Computed values

When Pb4SeTe3 (No. 166) (+1.5% uniaxial strain along [11-20]) is calculated with PET-MAD-S 1.6 (machine-learned potential), the volume per atom is 33.9 Å³ per atom. When trigonal trimagnesium dibismuthide is calculated with DFT (PBEsol) (remark: doubtful: the cell isn't fully relaxed), the volume per atom is 28.9 Å³ per atom. Experiment gives unstrained NiSi (Pnma) a volume of 12.10 Å³/atom (diffraction). When MnP-type NiSi (Pnma) (+1.5% biaxial strain in the (001) plane) is calculated with MACE-MPA-0 (machine-learned potential), the volume per atom is 12.2 Å³ per atom. We ran PBE+D3(BJ) on Ge4SSe7 (No. 5) (+0.5% biaxial strain in the (010) plane) (remark: doubtful: it relaxed to a cell whose proportions differ from the given one's by over 8%) and found that its volume per atom is 26.2 Å³ per atom. When HfZrV2Si4 (No. 47) is calculated with DFT (PBEsol), the volume per atom is 14.9 Å³ per atom. We ran SevenNet-l3i5 (machine-learned potential) on HfTa3NbC5 (No. 107) (-1.5% biaxial strain in the (100) plane) and found that its volume per atom is 11.3 Å³ per atom. Measurements on unstrained Rb2WO4 (C2/m) find a volume of 20.38 Å³/atom (diffraction). When dirubidium tungstate (Rb2WO4) (No. 12) (+1.5% biaxial strain in the (001) plane) is calculated with PET-MAD-S 1.6+D3(BJ) (machine-learned potential), the volume per atom is 20.4 Å³ per atom. When NbCr2Si6 (C222) (-1% biaxial strain in the (001) plane) is calculated with DFT (PBEsol), the volume per atom is 12.5 Å³ per atom.